First-principles data

SOGGA11 gives CaRuZn2 [P4/mmm] a near-Fermi-level density of states (DOS, window half-width ≈ 0.2 eV) of 0.618 states/eV per atom, an average vF of 2.669 10⁵ m/s, a polycrystalline shear modulus in the Voigt-Reuss-Hill approximation of 37.98 GPa, a polycrystalline Young's modulus (Hill) of 96.81 GPa, a C11 of 106.2 GPa and a C12 of 71.53 GPa. optB88-vdW predicts that RuN2 [Pnnm] (at 9 GPa) has a near-Fermi-level density of states (DOS, window half-width ≈ 0.2 eV) of 0.404 states/eV per atom. WC predicts that Pt1 Rh1 [No. 141] has a near-Fermi-level density of states (DOS, window half-width ≈ 0.2 eV) of 1.742 states/eV per atom and an average vF of 3.648 10⁵ m/s. HSE06 hybrid DFT predicts that Ni3SbSn2 [P6/mmm] has a near-Fermi-level density of states (DOS, window half-width ≈ 0.2 eV) of 0.470 states/eV per atom. LAK predicts that As1 Ca1 Mo1 O6 [No. 149] (keeping the BaMoAsO6 lattice) has a near-Fermi-level density of states (DOS, window half-width ≈ 0.2 eV) of 0.320 states/eV per atom. mBEEF gives Ag5 Mg1 Sr1 [No. 119] (ε_[001] = -1.5%, uniaxial) a near-Fermi-level density of states (DOS, window half-width ≈ 0.2 eV) of 0.361 states/eV per atom. HSE06 hybrid DFT predicts that CeCuSi [P63/mmc] has a near-Fermi-level density of states (DOS, window half-width ≈ 0.2 eV) of 0.158 states/eV per atom, a spin polarization around the Fermi energy of 44.63 % and a maximum site-projected spin moment of 0.996 μ_B. As measured, it has an ordered moment of 1.25 μB (polycrystal, for Ce, 2.5 K, neutron powder diffraction). HSE06 hybrid DFT predicts that NbZn2Ga [P4/mmm] (-2.25% uniaxial strain along [100], other dimensions held) has a near-Fermi-level density of states (DOS, window half-width ≈ 0.2 eV) of 0.175 states/eV per atom, an average vF of 8.819 10⁵ m/s, an energy relative to the unstrained structure of 6.040 meV/atom and a uniaxial stress σ (positive in tension) of -5.910 GPa. r2SCAN meta-GGA gives Ag1 Ba1 Bi1 Mg1 [No. 216] a near-Fermi-level density of states (DOS, window half-width ≈ 0.2 eV) of 0.161 states/eV per atom and an average vF of 5.022 10⁵ m/s. r2SCAN-L predicts that Ca2PdN2 [I4/mmm] has a near-Fermi-level density of states (DOS, window half-width ≈ 0.2 eV) of 0.909 states/eV per atom. rev-vdW-DF2 predicts that Al1 Ir2 Si1 [No. 225] has a near-Fermi-level density of states (DOS, window half-width ≈ 0.2 eV) of 1.084 states/eV per atom and an average vF of 2.632 10⁵ m/s. vdW-DF gives ZrCu2Ni2Ga [Imm2] (+1% biaxial strain in the (001) plane) a near-Fermi-level density of states (DOS, window half-width ≈ 0.2 eV) of 0.724 states/eV per atom. MS-PBEl gives Pd1 V8 [No. 139] (at p = 4.5 GPa) a near-Fermi-level density of states (DOS, window half-width ≈ 0.2 eV) of 1.002 states/eV per atom. HSE06 hybrid DFT predicts that TiNbNi2Zn2 [P-3m1] has a near-Fermi-level density of states (DOS, window half-width ≈ 0.2 eV) of 0.359 states/eV per atom, a polycrystalline shear modulus in the Voigt-Reuss-Hill approximation of 69.74 GPa, a polycrystalline Young's modulus (Hill) of 182.6 GPa, a C11 of 271.2 GPa, a C12 of 116.0 GPa and a C13 of 86.35 GPa. AM05 gives ScMo5 [C2/m] a near-Fermi-level density of states (DOS, window half-width ≈ 0.2 eV) of 0.696 states/eV per atom. r2SCAN+SOC gives Cu2 In3 Sc1 [No. 191] a near-Fermi-level density of states (DOS, window half-width ≈ 0.2 eV) of 0.343 states/eV per atom. r2SCAN+rVV10 predicts that Co2 Sb2 Ti1 V1 [No. 115] has a near-Fermi-level density of states (DOS, window half-width ≈ 0.2 eV) of 0.421 states/eV per atom, a spin polarization around the Fermi energy of 98.33 % and a maximum site-projected spin moment of 1.558 μ_B. HISS predicts that Cu4 Si1 [No. 87] (under uniaxial strain of +2.25% in the [001] direction, other dimensions fixed) has a near-Fermi-level density of states (DOS, window half-width ≈ 0.2 eV) of 0.174 states/eV per atom, an energy relative to the unstrained structure of 3.498 meV/atom and a uniaxial stress σ (positive in tension) of 4.059 GPa. r2SCAN meta-GGA gives Pd3Cu2Ge [Cmmm] (-2% uniaxial strain along [010]) a near-Fermi-level density of states (DOS, window half-width ≈ 0.2 eV) of 0.248 states/eV per atom, an energy relative to the unstrained structure of 1.886 meV/atom and a uniaxial stress σ (positive in tension) of -2.212 GPa. r2SCAN meta-GGA gives Au3 Hf2 Rh1 [No. 99] (ε_[110] = +1%, uniaxial) a near-Fermi-level density of states (DOS, window half-width ≈ 0.2 eV) of 0.408 states/eV per atom, an energy relative to the unstrained structure of 1.342 meV/atom and a uniaxial stress σ (positive in tension) of 2.480 GPa. DFT (PBEsol) predicts that NbTiCN [P-6m2] has a near-Fermi-level density of states (DOS, window half-width ≈ 0.2 eV) of 0.447 states/eV per atom, a polycrystalline shear modulus in the Voigt-Reuss-Hill approximation of 177.8 GPa, a polycrystalline Young's modulus (Hill) of 441.3 GPa, a C11 of 505.8 GPa, a C12 of 124.1 GPa and a C13 of 170.6 GPa. As measured, NbTiCN (alloy, Fm-3m) has a Young's modulus of 460 GPa (sound velocity). SCAN+rVV10 gives Pd2 Ta1 [No. 71] (-0.75% (100) biaxial strain) a near-Fermi-level density of states (DOS, window half-width ≈ 0.2 eV) of 0.540 states/eV per atom, an average vF of 5.473 10⁵ m/s, an energy relative to the unstrained structure of 1.698 meV/atom and a mean in-plane stress (negative in compression) of -2.344 GPa. HSE06 hybrid DFT gives Nb2CrMn [Fm-3m] (remark: doubtful: a missing or small moment may come from starting with too little spin, or none) a near-Fermi-level density of states (DOS, window half-width ≈ 0.2 eV) of 0.697 states/eV per atom. SCAN gives Al1 Co2 Ge2 [No. 164] (-1% (0001) biaxial strain) a near-Fermi-level density of states (DOS, window half-width ≈ 0.2 eV) of 0.361 states/eV per atom.